At the DFT-HSE06 level, the (111) surface of Sc6Si2C (Fm-3m) (5.0 Å film) (remark: doubtful: it includes the strain energy of another functional's geometry) shows a surface energy γ of 1.22 J/m2.
According to EV93, a (010)-oriented MgPt2Si2 surface (C2/m) (3.4 Å thick film) has a work function Φ of 4.10 eV.
According to DFT (LDA), KLaHfZrO6 (Cm) (remark: doubtful: it includes the strain energy of another functional's geometry) has an E_mix (ref. KLaZr2O6 and KLaHf2O6, both C2/m) of -0.229 meV atom⁻¹.
At the DFT-r2SCAN level, a neutral missing barium atom in Ba2SrHf2O7 (I4/mmm) (24-atom supercell) shows a total spin moment m_s of the cell of 2 Bohr magnetons and a largest on-site spin moment of 0.272 Bohr magnetons.
At the DFT-r2SCAN level, Sr9YAg4Zn2 (P1) (two solute atoms near each other) shows a D(E) averaged from about 0.4 eV below to about 0.4 eV above E_F of 0.815 states/eV per atom.
At the r2SCAN+rVV10 level, K8BC7 (C222) (two solute atoms near each other) shows a total spin moment m_s of the cell of 2 Bohr magnetons and a largest on-site spin moment of 0.297 Bohr magnetons.
According to r2SCAN+SOC, a (100)-oriented Y2ScGe2 surface (P4/mbm) (7.3 Å thick film) has a D(E) averaged from about 0.2 eV below to about 0.2 eV above E_F of 1.179 states/eV per atom.
At the DFT-r2SCAN level, K substituting for Sr in Sr3Pt (P312) (1 in 18) shows an energy of substitution of 0.94 eV.
According to DFT-r2SCAN, a neutral Cu interstitial in MgPb7Se8 (P-1) (32-atom cell) has a theoretical largest spacing between adjacent energy levels near the Fermi level of 0.813 eV and a theoretical HOMO-LUMO energy gap ΔE_HL of 0.000 eV.
According to DFT-PBEsol, a (110)-oriented CoPtNi2Al4 surface (P4mm) (4.1 Å thick film) (remark: doubtful) has a D(E) averaged from about 0.2 eV below to about 0.2 eV above E_F of 0.854 states/eV per atom and a spin polarization P close to the Fermi level of -18.75 %.
According to v2-sregTM, copper substituting for rhodium in ZrRhAs (Pnma) (25% Cu substitution) has a D(E) averaged from about 0.4 eV below to about 0.4 eV above E_F of 0.452 states/eV per atom.
At the DFT-r2SCAN level, a (100)-oriented Nb2PdSi2 surface (P4/mbm) (19.1 Å thick film) shows a surface energy γ of 2.48 J/m2.
According to optB86b-vdW, gallium substituting for germanium (site 6 of 6) in Ge11C (C2) (site fraction 1/22) (remark: doubtful: it includes the strain energy of another functional's geometry) has an energy of substitution of -0.08 eV.
At the DFT-HSE06 level, the (11-20) surface of Pb4SnSe4Te (R-3m) (6.5 Å film) shows a theoretical minimum direct band gap of 0.254 eV. Measurements on bulk Pb4SnSe4Te (alloy, Fm-3m) find a band gap of 0.14 eV (300 K, handbook value).
At the DFT-PBEsol level, the (110) surface of MgSc2Zn (P4mm) (4.4 Å film) shows a D(E) averaged from about 0.2 eV below to about 0.2 eV above E_F of 1.303 states/eV per atom.
According to PET-MAD-S 1.6 (machine-learned potential), antimony substituting for bismuth in SrCuBi (P-6m2) (site fraction 1/8) has an energy of substitution of -0.53 eV.